Simulation summary

- orthorhombic Ni3Sb in No. 59, H interstitial defect (H_i): r2SCAN binding energy of one added H atom -0.36 eV, volume that one added H atom takes up 3.4 Å³, change of the cell's net moment with one H atom added 0.00 μB
- Si: the Si(001) surface with 1 C, 1 O and 2 H added, structure ccb472: r2SCAN energy from the start -0.60 eV
- layer of Pt3Ge on the (0001) face of ruthenium (strain −2%, temperature 150 °C): VASP (RPBE) lowest exchange energy with the second layer 0.94 eV, M-CO stretch of atop CO 455 cm⁻¹, C-O stretch of atop CO 2076 cm⁻¹, desorption temperature 221 K, CO coverage 0.001 ML
- 1T-hafnium disulfide: r²SCAN+D4 net moment 0.00 μB per atom
- CH2-bridged silicon dimer terminated by HCC (left) and OH (right) at a strain of −1%: Quantum ESPRESSO (PBE, equivalent core) O 1s shift -0.20 eV, Si 2p shift of the left atom 0.98 eV
- monoclinic HfTe3 (hafnium tritelluride) in No. 11: r²SCAN+rVV10 volume 29.1 Å³ per atom
- rhombohedral KErS2 in No. 166: r2SCAN density 4.45 g/cm³, energy above competing phases -122 meV/atom
- orthorhombic GaZrSe(102) surface in No. 62: r²SCAN+rVV10 work function 3.93 eV
- Ru2ZrSn in Fm-3m, (331) surface: r2SCAN surface energy 2.40 J/m²
- tetragonal AgCuI2 in No. 122: r²SCAN+rVV10 energy of formation -0.20 eV per atom
- rucklidgeite (PbBi2Te4) in R-3m: r²SCAN+rVV10 net moment 0.00 μB per atom
- hexagonal Rb2ThF6 in No. 189, ion: F, by: vacancy: the learned potential PET-MAD (on structures that it relaxed and DFT didn't) migration barrier for F by vacancies, by a learned potential 0.21 eV, migration barrier for F by vacancies in all three directions, by a learned potential 0.93 eV
- Pd3TlH in Pm-3m: r²SCAN+rVV10 volume 13.5 Å³ per atom
- monoclinic Bi2InS4Cl in No. 12: a fit to the RPA's screening (on r²SCAN's bands) inverse range of the screening 1.26 Å⁻¹
- tetragonal RePt2 in No. 139: PBE net moment 0.00 μB per atom
- Er2Ni2I in Cmmm: r2SCAN volume 21.1 Å³ per atom
- monoclinic KBaNiF7 in No. 11, treated as non-magnetic: r²SCAN+U volume 15.2 Å³ per atom
- tetragonal PaCoSi3 in No. 107: r2SCAN energy of formation -0.55 eV per atom
- NiAs-type magnesium telluride: r²SCAN+rVV10 net moment 0.00 μB per atom
- orthorhombic MgPdPt in No. 65: r2SCAN net moment 0.00 μB per atom
- Cs2ZnS2 in Ibam, interstitial H: r²SCAN+rVV10, against HSE06's band edges interstitial hydrogen's donor level below the conduction-band bottom 1.46 eV, defect's acceptor level, above the valence-band top 2.33 eV, defect's deepest level, from the nearer band edge 1.46 eV
- 3-fold coordinated V_O in HfO2 for Δμ(O) = −4 eV: VASP (PBEsol, Makov-Payne) depth of the first electron 1.47 eV, relaxation energy of the first electron 1.08 eV, binding energy 0.000 eV
- orthorhombic KHgF3 in No. 62: r2SCAN theoretical band gap 1.60 eV
- cubic BaHg(111) surface in No. 221: PBE work function 2.57 eV
- ThNi in P21/m: PBE volume 21.6 Å³ per atom [experiment: ThNi (Pnma): volume 21.61 Å³/atom (diffraction)]
- hexagonal CsRb2BN2 in No. 194: r²SCAN+rVV10 net moment 0.00 μB per atom
- trigonal Ba3Al2SiO8 in No. 156: r2SCAN density 5.33 g/cm³, energy above competing phases 117 meV/atom, cohesive energy 6.08 eV/atom
- tetragonal SrLaCuO4 in No. 107: r2SCAN volume 13.1 Å³ per atom
- rhombohedral CsPa2Sc2As5 in No. 166: PBE energy of formation -1.05 eV per atom
- orthorhombic UAl4 (uranium tetraaluminide) in No. 74: r2SCAN energy of formation -0.23 eV per atom [experiment: formation enthalpy -130.6 kJ/mol (orthorhombic, 298 K)]
- 3.5 nm HfO2/3.2 nm SiO2 stack with a 4-fold coordinated vacancy next to silicon in the HfO2: VASP (PBEsol, Makov-Payne) memory window 4.30 V, log10 of the retention time in s 7.83, log10 of the erase time in s -0.242
- ThPa3 in Pm-3m: PBE volume 26.7 Å³ per atom